Computed values

## antifluorite dilithium sulfide
r2SCAN meta-GGA results
V/N: 16 Å3/atom
observed: volume = 15.62 Å³/atom (diffraction)

## hexagonal beryllium (space group P63/mmc), +1.5% biaxial (10-10) strain at constant perpendicular cell length
DFT (PBEsol) results
electronic DOS in a window of about ±0.2 eV centered on the Fermi energy: 0.061 states/eV per atom
Drude plasma energy ħω_p averaged over directions: 5.492 eV
bulk resistivity × MFP, directional mean: 20.38 10⁻¹⁶ Ω m²
energy difference ΔE with respect to the unstrained lattice: 3.667 meV atom⁻¹
mean in-plane normal stress in the tension-positive convention: 4.892 GPa

## rhombohedral yttrium hypocarbide (space group R-3m), uniaxially strained by -3% along [0001]
DFT (PBEsol) results
average lateral strain: 0.383 %

## rock salt rubidium iodide (space group Fm-3m), P = 2 GPa
DFT-LDA results
remark: without LO-TO splitting
highest-frequency Γ mode without LO–TO splitting: 107 cm^-1
observed: RbI (Fm-3m): highest zone-centre phonon = 76 cm⁻¹ (film, far-infrared transmission)

## hexagonal ZrMoN2 (zirconium molybdenum nitride) (space group P-6m2)
r2SCAN meta-GGA results
lowest zone-center optical phonon frequency (negative if imaginary): 128.9 cm^-1
basal-plane resistivity due to electron-phonon scattering at 300 K: 64.08 micro-ohm cm
phonon contribution to the c-axis resistivity at 300 K: 105.4 micro-ohm cm
dimensionless electron–phonon coupling λ_el-ph: 0.546
300 K electron mean free path: 3.020 nm

## tetragonal MgHgS2 (magnesium mercury sulfide) (space group P-4m2), +2% isotropic strain within the (001) plane
HSE06@PBE results
calculated minimum direct energy gap: 2.116 eV

## diamond (carbon)
r2SCAN meta-GGA results
V/N: 6 Å3/atom
observed: volume = 5.67 Å³/atom (313 K, diffraction)

## cubic strontium dichloride
PW91 results
V/N: 29 Å3/atom
observed: volume = 28.23 Å³/atom (diffraction)

## B2 RhAl (space group Pm-3m)
r2SCAN meta-GGA results
formation energy per atom: -1.2 eV per atom
observed: formation enthalpy = -212.7 kJ/mol (powder, direct synthesis calorimetry)

## WMoC (space group P3m1)
PET-OMat-S (machine-learned potential) results
V/N: 13 Å3/atom

## rock-salt NbC (space group Fm-3m), +0.8% biaxial strain in the (111) plane
MEAM (force field) results
lowest zone-center optical phonon frequency (negative if imaginary): 522.5 cm^-1

## antifluorite disodium telluride, uniaxially strained by +1.6% along [110], zero transverse strain
GW (G₀W₀@PBE) results
calculated minimum direct energy gap: 3.435 eV